[HISS] rhombohedral Zn₅Sn₂S₇ (R3m, No. 160): calculated min. direct gap = 0.802 eV
[GW (G0W0 from HSE06)] tetragonal TiHfPb₂O₆ (P4/mmm, No. 123): calculated min. direct gap = 3.473 eV, median photon energy of the optical transitions = 7.908 eV
[GW (G0W0 from HSE06)] KSbI4 (C2/m): calculated min. direct gap = 2.985 eV
[DD-r2SCANH] triclinic C₂₈H₂₄N₂O₄S₄ (P-1, No. 2): calculated min. direct gap = 2.959 eV
[HSE06+D3] rhombohedral C₄F₆ (R-3m, No. 166): calculated min. direct gap = 7.713 eV
[r2SCAN0] rhombohedral Al₂InLaO₆ (R32, No. 155): calculated min. direct gap = 4.727 eV
[DSH] rhombohedral GeBi₂Te₄ (R-3m, No. 166), ε_biax = +1% in the (10-10) plane: calculated min. direct gap = 0.965 eV; vs lab value: unstrained GeBi2Te4 (R-3m): band gap = 0.2 eV (0 K)
[r²SCAN] Cd2In2O5 (R3m): calculated min. direct gap = 0.586 eV
[B3PW91] tetragonal Zn₂GeSiN₄ (I-42m, No. 121): calculated min. direct gap = 3.602 eV
[revPBE0] tetragonal Bi₂O₂Se (I4/mmm, No. 139), -0.8% [100] uniaxial strain: calculated min. direct gap = 2.902 eV
[HSE] scheelite-type VLuO₄ (I4₁/a, No. 88): calculated min. direct gap = 4.137 eV; vs lab value: VLuO4 (I41/amd): band gap = 3.76 eV (optical absorption)
[evGW0@PBEsol] trigonal Zn₂MgO₃ (P3m1, No. 156): calculated min. direct gap = 3.245 eV; vs lab value: Zn2MgO3 (alloy, P63mc): band gap = 3.99 eV (film, optical transmission)